First-principles data

We ran HISS on the (010) surface of Mg2La3Pt2AuIn [Amm2] (6.6 Å film) and found that its E$_{vac}$ − E$_F$ is 2.81 eV.
We ran DFT-r2SCAN on rhombohedral bismuth iron oxide and found that its max. atomic spin moment m$_s$ is 3.881 Bohr magnetons. As measured, BiFeO3 (R3c) has an ordered moment of 4.11 μB (rhombohedrally distorted perovskite, single crystal, for Fe).
When neutral V$_\text{Pt}$ (4-fold site) in Ge$_2$Pt$_2$Y [P4/nmm] (30-atom simulation cell, with respect to the elemental phases) is calculated with PET-OMat-S (machine-learned potential), the formation energy E$_f$ is 1.12 eV.
When a thin film exposing the (001) face of Rh$_3$Ti$_2$ (~8 Å thick, outermost Rh replaced by Ni) is calculated with HISS, the mean density of states in a window of roughly ±0.2 eV centred on E$_F$ is 0.810 states/eV per atom.
When AgAs$_8$La$_4$Ni$_6$Pd [I$\bar{4}$2m] is calculated with DFT-PBEsol, the E$_f$ is -0.89 eV per atom.
When Pt$_\text{Au}$ (8-fold site) in Au$_3$BiMg$_4$ [R$\bar{3}$m] (8.33% Pt doping) is calculated with DFT-HSE06, the mean density of states in a window of roughly ±0.4 eV centred on E$_F$ is 0.247 states/eV per atom.
We ran LDA (VWN) on a 2D slab of Nb$_2$Te [P4/nmm] (2 layers thick) and found that its mean density of states in a window of roughly ±0.2 eV centred on E$_F$ is 0.732 states/eV per atom.
When Ga$_2$HfY$_2$ (100) [P4/mbm] (18.2 Å slab) is calculated with DFT-PBEsol, the mean density of states in a window of roughly ±0.2 eV centred on E$_F$ is 1.060 states/eV per atom.
When Co$_8$Pt$_3$ [C2/m] is calculated with SOGGA, the net magnetic moment μ is 1.37 μB per atom.
When Bi$_2$Po$_2$Se [C2/m] is calculated with r²SCAN+D3(BJ), the a is 7.566 Å, the b-axis lattice constant is 4.369 Å, the c-axis lattice parameter is 10.61 Å, the theoretical density is 8.915 g/cm³, the mean nearest-neighbour (NN) spacing is 3.110 Å and the average distance from Bi to its 6 nearest neighbors is 3.112 Å.
When LaO$_2$ (010) [Amm2] (7.4 Å slab) is calculated with DFT-r2SCAN, the mean nearest-neighbour (NN) spacing is 1.992 Å, the z$_{max}$ − z$_{min}$ of the slab's atomic positions is 5.796 Å and the closest atom–atom distance is 1.466 Å.
When neutral V$_\text{Cu}$ (site 2 of 2) in Cu$_2$RhTa [I$\bar{4}$m2] (36-atom simulation cell, with respect to the elemental phases) is calculated with r²SCAN+SOC (remark: doubtful: it includes the strain energy of another functional's geometry), the formation energy E$_f$ is 1.47 eV.